DFT results

3R delafossite CuYO2 by DFT (PBEsol) → density 5.081 g/cc, mean nearest-neighbour (NN) spacing 1.922 Å, lattice parameter a 3.512 Å, c 16.93 Å, average of the 6 shortest interatomic distances from the Y site 2.268 Å [expt.: a = 3.533, c = 17.136 Å (delafossite)]
ZrTaCN (P4/mmm) by DFT (PBEsol) → density 10.87 g/cc, mean nearest-neighbour (NN) spacing 2.245 Å, lattice parameter a 3.174 Å, c 4.520 Å, average of the 6 shortest interatomic distances from the Zr site 2.250 Å
CsO3Cl (R3m) by r2SCAN meta-GGA → density 3.698 g/cc, mean nearest-neighbour (NN) spacing 1.838 Å, lattice parameter a 6.417 Å, c 8.174 Å, average of the 9 shortest interatomic distances from the Cs site 3.260 Å [expt.: density = 3.57 g/cm³, a = 6.424, c = 8.254 Å (298 K, X-ray diffraction)]
tetragonal TaGeSi (P4/nmm, No. 129) by DFT (PBEsol) → density 10.30 g/cc, mean nearest-neighbour (NN) spacing 2.694 Å, lattice parameter a 3.304 Å, c 8.322 Å, average of the 10 shortest interatomic distances from the Ta site 2.727 Å